Simulation summary

Mo4MnPtNi2 (space group P4/mmm, no. 123) | DFT-PBEsol | V/N: 13 Å^3/atom
Ga3FeO6 (space group R3) | PET-OMat-S (machine-learned potential) | V/N: 10 Å^3/atom
B2 ScRu (space group Pm-3m) | SevenNet-l3i5 (machine-learned potential) | V/N: 17 Å^3/atom; vs measured: volume = 16.43 Å³/atom (diffraction)
NbBi (space group I41md, no. 109) | DFT-PBEsol | V/N: 23 Å^3/atom
NbW3S4Te4 (space group Pm) | optB88-vdW | V/N: 23 Å^3/atom
alpha-NiS (space group P63/mmc, no. 194) | PET-OMAD-S (machine-learned potential) | V/N: 13 Å^3/atom; vs measured: volume = 13.60 Å³/atom (diffraction)
hexagonal close-packed Lu | SevenNet-l3i5 (machine-learned potential) | V/N: 30 Å^3/atom; vs measured: volume = 29.69 Å³/atom (diffraction)
LaAsI6 (space group R3, no. 146) | r2SCAN+rVV10 | V/N: 42 Å^3/atom
Ta2Nb3WC6 (space group C2/m) | PET-OMAD-S (machine-learned potential) | V/N: 11 Å^3/atom
Si2GeO6 (space group C2, no. 5) | rigid-ion Morse (force field) | V/N: 14 Å^3/atom
InGaO3 (space group R32, no. 155) | DFT-PBE | V/N: 12 Å^3/atom; vs measured: InGaO3 (P63/mmc): volume = 11.42 Å³/atom (diffraction)
ZnCd3Se2STe (space group Pm, no. 6) | PET-MAD-S 1.6 (machine-learned potential) | V/N: 28 Å^3/atom
Rb8SnGeS8 (space group F-43m, no. 216) | PET-OMat-S (machine-learned potential) | V/N: 35 Å^3/atom
9R-ZnS (space group R3m, no. 160) | Stillinger-Weber (force field) | V/N: 20 Å^3/atom; vs measured: ZnS (8-layer polytype, P63mc): volume = 19.71 Å³/atom (diffraction)
Hf3ZrMoWN6 (space group R3) | SevenNet-0 (machine-learned potential) | V/N: 11 Å^3/atom
cubic spinel CuRh2O4 | DFT-PBEsol | V/N: 11 Å^3/atom; vs measured: CuRh2O4 (I41/amd): volume = 10.76 Å³/atom (295 K, diffraction)
AlInSc2O6 (space group R3, no. 146) | PW91 | V/N: 11 Å^3/atom
alpha-cristobalite SiO2 (space group P41212, no. 92) | SevenNet-0 (machine-learned potential) | V/N: 15 Å^3/atom; vs measured: volume = 14.27 Å³/atom (diffraction)
MoPI (space group P63mc, no. 186) | r2SCAN+rVV10 | V/N: 21 Å^3/atom
TiMoN (space group I41md) | DFT-PBEsol | V/N: 12 Å^3/atom
Nb3Sb (space group Pm-3n, no. 223) | DFT-r2SCAN | V/N: 18 Å^3/atom; vs measured: volume = 18.19 Å³/atom (diffraction)
corundum-type Ga2O3 | DFT-PBEsol | V/N: 10 Å^3/atom; vs measured: Ga2O3 (C2/m): volume = 10.44 Å³/atom (273 K, diffraction)
HfZrNbN3 (space group Imm2, no. 44) | DFT-PBE | V/N: 12 Å^3/atom
CoAgAl2 (space group P4/mmm, no. 123) | DFT-PBE | V/N: 14 Å^3/atom
diamond-cubic Ge (space group Fd-3m) | DFT-PBE | V/N: 24 Å^3/atom; vs measured: volume = 22.64 Å³/atom (298 K, diffraction)
monoclinic AlNbO4 (space group C2/m) | DFT-PBEsol | V/N: 12 Å^3/atom
MoSTe (space group P-3m1) | PET-OMat-S+D3(BJ) (machine-learned potential) | V/N: 21 Å^3/atom
L10 NiFe (space group P4/mmm) | SevenNet-l3i5 (machine-learned potential) | V/N: 11 Å^3/atom; vs measured: volume = 11.49 Å³/atom (diffraction)
CdBiS2I (space group C2/m, no. 12) | DFT-PBEsol | V/N: 26 Å^3/atom
fcc Cu | DFT (LDA) | V/N: 11 Å^3/atom; vs measured: volume = 11.49 Å³/atom (180 K, diffraction)
CuSnO2 (space group P4mm) | rev-vdW-DF2 | V/N: 16 Å^3/atom
MoP2 (space group C2/m, no. 12) | DFT-PBEsol | V/N: 14 Å^3/atom